Computed values

With HSE06, we obtain for UCu4Al8 [I4/mmm] a N(E) within ~0.4 eV of EF of 0.348 states/eV per atom, a spin polarisation in the vicinity of the Fermi level of 24.17 % and a largest local spin magnetic moment μ_spin of 2.115 μ_B.

Calculations on TiSb3P [Pm] with r2SCAN yield a ΔEf of -0.11 eV atom⁻¹.

Calculations on Rh substituting for Si in chalcopyrite ZnSiP2 [I-42d] (12.5% Rh) with PBEsol (remark: doubtful: the moment doesn't fit the electron count, so bands are partly filled on this k-mesh) yield a M_tot per cell of 0.776 μ_B and a largest local spin magnetic moment μ_spin of 0.245 μ_B.

With r2SCAN, we obtain for W substituting for Ti in TiV2 [Fd-3m] (1 in 8) a N(E) within ~0.4 eV of EF of 1.979 states/eV per atom.

Calculations on Ga3PAsSb [Cmc2_1] with WC (remark: doubtful: the gap is so narrow that the bands may be inverted) yield a mh* (harmonic average over directions) of 0.071 mₑ.

With PBEsol, we obtain for Cd incorporated on the In sublattice (Cd_In) (site 2 of 5) in In5GaP3As3 [Pm] (1 out of 10) a substitution energy E_sub of 0.72 eV.

With r2SCAN, we obtain for TiNbAl2 [P4/mmm] a lattice constant a of 2.821 Å, a unit-cell edge length c of 24.74 Å, a D_calc of 4.929 g cm⁻³, an average nearest-neighbor distance ⟨dNN⟩ of 2.821 Å and an average distance between Nb and its 12 nearest neighbours of 2.869 Å.

Calculations on neutral Fe on the Si site (Fe_Si) (9-fold site) in Zr2FeSi2 [C2/m] (30-atom simulation cell, with respect to the elemental phases) with r2SCAN+rVV10 yield an E_form of 2.46 eV.

With r2SCAN, we obtain for Ag5Al7 [Cmmm] a lattice constant a of 5.836 Å, a unit-cell edge length b of 17.15 Å and a unit-cell edge length c of 3.928 Å.

With rVV10, we obtain for neutral P on the Se site (P_Se) (6-fold site) in Zr5P2Se4 [C2/m] (33-atom simulation cell, with respect to the elemental phases) an E_form of -0.12 eV.

With PBEsol+SOC, we obtain for an alpha-Cr(3 1 1) slab (3.8 Å slab) (remark: doubtful) a N(E) within ~0.2 eV of EF of 1.065 states/eV per atom, a largest local spin magnetic moment μ_spin of 1.720 μ_B and a largest absolute orbital contribution to an atom's magnetic moment of 0.014 μ_B.

Calculations on Ni incorporated on the Ir sublattice (Ni_Ir) in IrAg2CuAl4 [P3m1] (1 out of 4) with HSE06 yield a substitution energy E_sub of 0.91 eV.

With PBEsol, we obtain for Nb3MoAl4 [I4mm] a N(E) within ~0.4 eV of EF of 0.699 states/eV per atom, a Hill shear modulus of 62.25 GPa, a modulus of elasticity (Hill average) of 163.3 GPa, a maximum zone-centre phonon frequency ω_max of the modelled cell of 336.4 cm⁻¹, a ΔE_mix vs. P4/nmm MoAl and P4/nmm NbAl of 7.149 meV atom⁻¹ and a Poisson's ratio (Voigt–Reuss–Hill average) of 0.312.

Calculations on Cs2Cu2SSe [Amm2] with DD-RSH-CAM yield a computed widest band gap in the vicinity of the Fermi level of 4.057 eV and a computed energy separation between the highest filled and lowest empty states of 4.057 eV.

With PBEsol, we obtain for PrNiON [Pmmm] a magnetic moment per atom of 0.34 μB/atom.

Calculations on a neutral missing F atom (V_F) in SrPdF6 [R-3] (32-atom supercell) with WC yield a computed widest band gap in the vicinity of the Fermi level of 0.864 eV and a computed energy separation between the highest filled and lowest empty states of 0.864 eV.

With PBEsol, we obtain for In2Ga2AlN5 [C2] a computed E_gap of 1.00 eV.

With LDA, we obtain for Pb6Sn6S8Te3Se [Cm] (remark: doubtful: it includes the strain energy of another functional's geometry) a ΔEf of -0.46 eV atom⁻¹.

With HSE06, we obtain for Bi incorporated on the Hg sublattice (Bi_Hg) (site 1 of 2) in CdHg3Te4 [Amm2] (1 out of 12) a computed widest band gap in the vicinity of the Fermi level of 0.406 eV and a computed energy separation between the highest filled and lowest empty states of 0.000 eV.

Calculations on Cd incorporated on the Mo sublattice (Cd_Mo) in scheelite-type BaMoO4 (1 out of 4) with HSE06 yield a computed widest band gap in the vicinity of the Fermi level of 2.951 eV, a computed energy separation between the highest filled and lowest empty states of 2.951 eV, a M_tot per cell of 4 μ_B and a largest local spin magnetic moment μ_spin of 0.884 μ_B. As measured, undoped BaMoO4 (I41/a) has a band gap of 4.43 eV (Urbach fit of absorption edge).

Calculations on P incorporated on the Te sublattice (P_Te) in CrPd5Te [P4/mmm] (1 out of 4) with r2SCAN+rVV10 (remark: not the ground state; doubtful: it includes the strain energy of another functional's geometry) yield a substitution energy E_sub of -0.47 eV.

Calculations on Rh3NiZn4 [P4/mmm] with r2SCAN yield a lattice constant a of 2.966 Å and a unit-cell edge length c of 11.71 Å.

Calculations on a freestanding sheet of Mg2MnI6 [P-31m] (number of layers: 2) with r2SCAN+rVV10 yield a cleaving energy of 0.21 J m-2.

With PBEsol, we obtain for MgPb2S2Se [P3m1] a compression modulus of 62 GPa.